## fluorite CaF₂, +1.5% uniaxial strain parallel to [001]
PBEsol results
mean atomic volume: 13.4 Å3/atom
measured: unstrained CaF2 (Fm-3m): volume = 13.58 Å³/atom (diffraction)

## rock salt CdO, pressurized to 4 GPa
PBEsol results
mean atomic volume: 12.7 Å3/atom
measured: CdO (Fm-3m) at ambient pressure: volume = 12.94 Å³/atom (diffraction)

## L12 PdCu₃ (Pm3̄m, #221)
PBE results
mean atomic volume: 13.0 Å3/atom
measured: volume = 12.56 Å³/atom (diffraction)

## Na (P63/mmc)
EAM (force field) results
mean atomic volume: 43.2 Å3/atom
measured: volume = 37.81 Å³/atom (5 K, diffraction)

## H-phase Ti₂AlC, -1% biaxial strain parallel to (0001)
PBEsol results
mean atomic volume: 13.4 Å3/atom

## HfTiNbN₃ (I4mm, #107)
r2SCAN results
mean atomic volume: 10.7 Å3/atom

## ordered In₀.₅Ga₀.₅P (P3m1, #156), +1.2% uniaxial strain parallel to [0001]
PBEsol results
mean atomic volume: 22.8 Å3/atom

## Ba₂CuO₂Cl (R3̄m, #166)
PBEsol results
mean atomic volume: 24.2 Å3/atom
measured: volume = 24.99 Å³/atom (diffraction)

## zinc-blende CdSe (F-43m)
MS2 results
mean atomic volume: 28.5 Å3/atom
measured: CdSe (P63mc): volume = 28.05 Å³/atom (diffraction)

## Zn2STe (P3m1), +3% biaxial strain in the (0001) plane
PET-OMat-S (machine-learned potential) results
mean atomic volume: 25.9 Å3/atom

## rock-salt HfC (Fm-3m)
PBE results
mean atomic volume: 12.3 Å3/atom

## Ba (I4/mmm, #139)
PET-MAD-S 1.6 (machine-learned potential) results
mean atomic volume: 63.0 Å3/atom
measured: Ba (Im-3m): volume = 62.50 Å³/atom (5 K, diffraction)

## Sc₃BTl (Pm3̄m, #221)
LAK results
mean atomic volume: 21.2 Å3/atom
measured: volume = 18.47 Å³/atom (diffraction)

## ordered Mg₀.₂₅Cd₀.₇₅Te (P4̄3m, #215)
PET-OMAD-S (machine-learned potential) results
mean atomic volume: 34.0 Å3/atom

## ScAu (R-3m)
AM05 results
mean atomic volume: 18.8 Å3/atom
measured: ScAu (Pm-3m): volume = 19.14 Å³/atom (diffraction)

## cubic SrF2 (Fm-3m)
PBE results
mean atomic volume: 16.8 Å3/atom
measured: volume = 15.54 Å³/atom (diffraction)